Computed values

1. rhombohedral AlGaTe3 in R32, no. 155: PET-OMAD-S (machine-learned potential) enthalpy of formation -0.23 eV per atom
2. cubic PtZnAs in F-43m, no. 216, same cell size and shape as MgPtAs: GGA-PBEsol ρ(300 K) 32.7 μΩ·cm
3. K2SnSe3 in P-1, -1.5% biaxial strain in the (001) plane, other dimensions held: GGA-PBEsol minimum optical phonon frequency ω_min at the Γ point (imaginary modes negative) 34.92 cm-1, average electronic part of the relative permittivity 4.990, static refractive index n(0) averaged over directions 2.234
4. BaLaAgS3 in Cmcm: MACE-MPA-0 (machine-learned potential) enthalpy of formation -1.68 eV per atom
5. tetragonal LuLaH4 in P4/nmm, no. 129, 2/2 superlattice: PET-OMat-S (machine-learned potential) bulk modulus K 72 GPa
6. Ag2SiTe3 in Cmc21: AM05 CBM effective mass 0.08 mₑ
7. monoclinic ordered MgS0.25Te0.75 in Cm, no. 8: r2SCAN+SOC cell volume per atom 30.6 Å³/atom
8. tetragonal CdPb6S7 in I4/mmm, no. 139: PET-OMAD-S (machine-learned potential) arithmetic mean of the Voigt and Reuss shear moduli 21.82 GPa, VRH-averaged elastic modulus E 57.07 GPa, elastic constant C11 83.41 GPa, elastic constant C12 55.03 GPa, elastic constant C13 12.20 GPa, elastic constant C33 120.0 GPa
9. YScZn2 in P4/mmm: PET-MAD-S 1.6 (machine-learned potential) bulk modulus K 68 GPa
10. cubic InScLiCa in F-43m, no. 216, same cell size and shape as CaMgScIn: GGA-PBEsol density of states within about 0.2 eV of the Fermi energy 0.733 states/eV per atom, average vF 3.014 10⁵ m/s
11. orthorhombic InS in Pnnm, no. 58: GGA-PBEsol cell volume per atom 23.1 Å³/atom; vs experimental value: volume 23.29 Å³/atom (diffraction)
12. cubic Ni4CoZr in F-43m, no. 216, pressurized to 2.5 GPa: HSE net spin moment 0.51 μB/atom